Formula	Symmetry	System	Functional	Remark	Electron affinity [eV]	measured
CsTlZn2Sb2	P-3m1	(11-20) surface, 11.3 Å film	r²SCAN	-	2.96	-
GaAl3As3Sb	P3m1	(11-20) surface, 10.2 Å film	HISS	-	3.76	-
lithium oxide	#136	(001) slab, slab thickness = 9.2 Å	rev-vdW-DF2	-	2.09	-
silver metaborate	#15	(001) slab, slab thickness = 7.6 Å	HSE12	-	3.43	-
CsLiCdTe2	#119	(100) slab, slab thickness = 4.6 Å	HSE	-	2.29	-
PbF3	#225	(001) slab, slab thickness = 18.0 Å	r2SCAN+rVV10+SOC	-	5.88	-
Mn2GeI6	#162	atomically thin sheet, 2L	SCAN+rVV10	not the ground state	3.50	-
strontium lanthanum gallate	#107	(100) slab, slab thickness = 9.6 Å	GAM	-	1.83	-
ordered In0.5Al0.5N	#33	(100) slab, slab thickness = 8.6 Å	optB88-vdW	-	4.50	-
Sr5CaO6	#12	(010) slab, slab thickness = 16.1 Å	r2SCAN+D3(BJ)	-	0.92	-
ordered Cd0.2Hg0.4Zn0.4S	#160	(11-20) slab, slab thickness = 8.0 Å	PBEsol+D3(BJ)	-	4.27	-
W3Mo2S10	-	neutral S vacancy (site 4 of 5) in a sheet, 30-atom cell	r2SCAN+rVV10	-	4.79	-
TeSe	#19	(100) slab, slab thickness = 9.5 Å	HSE	-	4.55	-
Fr4OCl2	-	(100) film, about 14 Å thick (on the ordered crystal's own axes)	HISS+SOC	-	1.32	-
CaAg2SiSe4	#23	(100) slab, slab thickness = 7.0 Å	GGA-PBEsol	-	4.09	-
ceria (CeO2)	#225	(111) slab, slab thickness = 6.2 Å	r²SCAN	-	4.38	CeO2 (Fm-3m): electron affinity 4 eV (from conduction band minimum versus vacuum)
ordered Cd0.25Zn0.75S	#8	(010) slab, slab thickness = 7.7 Å	r²SCAN	-	3.53	-
FeSeS	#198	(001) slab, slab thickness = 5.5 Å	GGA-PBEsol	-	4.61	-
HgAlSCl	P3m1	(11-20) surface, 3.6 Å film	r2SCAN+D3(BJ)-ATM	-	2.65	-
strontium titanate	#11	(010) slab, slab thickness = 7.7 Å	GGA-PBEsol	-	1.56	SrTiO3 (perovskite, Pm-3m): electron affinity 4.1 eV (single crystal)
SrSnS2	#31	(100) slab, slab thickness = 10.4 Å	GGA-PBEsol	-	3.30	-
GaAlAsSb	Pmm2	(100) surface, 14.6 Å film	HISS	-	4.05	-
calcium magnesium oxide	-	(010) thin film, thickness of about 9 Å, with substitution of the outermost Mg by Zn	r²SCAN	-	1.34	-
scandium(III) sulfide	#164	atomically thin sheet, 3L	DFT-LDA	-	5.37	-
YTlGeBr6	P312	(11-20) surface, 10.8 Å film	mBEEF	-	3.33	-
AgNO3	P21212	(001) surface, 15.3 Å film	r2SCAN+SOC	-	4.22	-
lacunar spinel V4GaSe8	#216	(001) slab, slab thickness = 15.1 Å	HSE	doubtful	4.96	-
AgZn2GaO4	#121	(100) slab, slab thickness = 12.0 Å	HISS	-	5.71	-
ordered In0.2Ga0.8As0.2Sb0.8	#44	(100) slab, slab thickness = 8.7 Å	DFT-LDA	-	4.04	-
InGa2B2P5	#160	(11-20) slab, slab thickness = 5.4 Å	r²SCAN	doubtful: the cells may differ in a second way, such as a distortion that only some of them made, so their differences needn't come from the stated change	4.40	-
monoclinic ZrO2	P21/c	(110) surface, 10.9 Å film	GGA-PBEsol	-	2.19	ZrO2 (phase not stated): electron affinity 2.07 eV
Mg2SnSiP4	I-4	(100) surface, 8.7 Å film	HSE	-	3.69	-